We ran PET-OMat-S (machine-learned potential) on CuZnAl4 (I422, No. 97) and found that its volume is 16 Å³ per atom.
When SrLaSn8 (Amm2, No. 38) is calculated with DFT-PBEsol, the volume is 27 Å³ per atom.
We ran SevenNet-l3i5 (machine-learned potential) on MnP-type nickel monosilicide (Pnma, No. 62) and found that its volume is 12 Å³ per atom. In the lab, it shows a volume of 12.15 Å³/atom (diffraction).
When LiMg4B3N6 (Im-3m, No. 229) is calculated with PET-OMat-S (machine-learned potential), the volume is 11 Å³ per atom.
We ran PET-MAD-S 1.6 (machine-learned potential) on NaAgAu2F8 (I422, No. 97) and found that its volume is 14 Å³ per atom.
When gold(III) oxide (Fdd2, No. 43) is calculated with DFT-PBEsol, the volume is 13 Å³ per atom. In the lab, it shows a volume of 12.95 Å³/atom (diffraction).
When W4S3Se4Te (Cm, No. 8) is calculated with r²SCAN+D3(BJ), the volume is 20 Å³ per atom.
We ran DFT-PBEsol on LiGe2N3 (Cmc21) and found that its volume is 11 Å³ per atom.
We ran MEAM (force field) on Pt (Fm-3m) and found that its volume is 15 Å³ per atom. Measurements on Pt (Fm-3m) find a volume of 15.09 Å³/atom (diffraction).
When SnSi3 (P3m1) is calculated with PET-OMAD-S (machine-learned potential), the volume is 23 Å³ per atom.
We ran PET-OMAD-S (machine-learned potential) on YSc2AlN4 (P2/m, No. 10) and found that its volume is 11 Å³ per atom.
When MgCoO2 (Pmn21, No. 31) is calculated with PET-OMat-S (machine-learned potential) (remark: not the ground state), the volume is 12 Å³ per atom.